Calculated properties

| Crystal | Space group | Case | Method | Remark | Result | experiment |
|---|---|---|---|---|---|---|
| AgCuTl2S4 | No. 121 | +2.4% biaxial strain in the (001) plane | GGA-PBEsol | - | volume 23.5 Å³ per atom | - |
| ordered Mg0.5Zn0.5O | No. 187 | +1% biaxial strain in the (10-10) plane | LDA | - | energy relative to the unstrained cell 1.119 meV/atom; mean in-plane stress, positive in tension 1.777 GPa | - |
| MoTaSe4 | P-6m2 | on the lattice of MoVSe4 | rVV10 | - | density of states within about 0.2 eV of the Fermi level 0.460 states/eV per atom | - |
| RbKS5 | No. 8 | - | r²SCAN | - | volume 31.1 Å³ per atom | - |
| rhombohedral barium bismuth oxide | - | - | HSE | - | calculated smallest direct gap 2.096 eV | - |
| CGe5Si2 | No. 25 | - | r²SCAN | - | formation energy 0.25 eV per atom | - |
| ordered SnS0.5Se1.25Te0.25 | No. 156 | - | r2SCAN+rVV10 | - | density of states within about 0.4 eV of the Fermi level 0.149 states/eV per atom | - |
| CaRuCu2 | No. 160 | - | SOGGA | - | volume 18.3 Å³ per atom | - |
| wurtzite magnesium telluride | No. 186 | - | r²SCAN | without LO-TO splitting | highest zone-center phonon frequency 266 cm⁻¹ | - |
| Li2TiI6 | R-3 | - | LDA | - | bulk modulus 22 GPa | - |
| nickelous oxide (NiO) | No. 166 | -1% uniaxial strain along [1-100] | r²SCAN | - | calculated band gap 2.36 eV | unstrained NiO (R-3m): band gap = 4.0 eV (powder, O K-edge x-ray emission and absorption) |
| Pt5Ge | No. 12 | - | PET-OMat-S (machine-learned potential) | without LO-TO splitting | highest zone-center phonon frequency 228 cm⁻¹ | - |
| Ba2BO3Br | P321 | - | LDA | - | mean electron effective mass 0.49 electron masses | - |
| Ba3Hg2Cd2As4 | P-3m1 | - | MACE-MPA-0 (machine-learned potential) | - | elastic constant C44 16.88 GPa; Poisson's ratio (Hill average) 0.313; longitudinal speed of sound in a polycrystal 2.993 km/s; transverse speed of sound in a polycrystal 1.561 km/s; elastic Debye temperature 167.1 K | - |
| In4NP2Bi | No. 156 | - | HSE | - | calculated band gap 0.00 eV | - |
| SiSn | Pnnm | - | r²SCAN | without LO-TO splitting | highest zone-center phonon frequency 459 cm⁻¹ | - |